DFT results

[PET-OMAD-S+D3(BJ) (machine-learned potential)] delafossite AgInO2 [R-3m]: mean atomic volume = 14 Å³ per atom; vs measured: volume 14.63 Å³/atom (diffraction)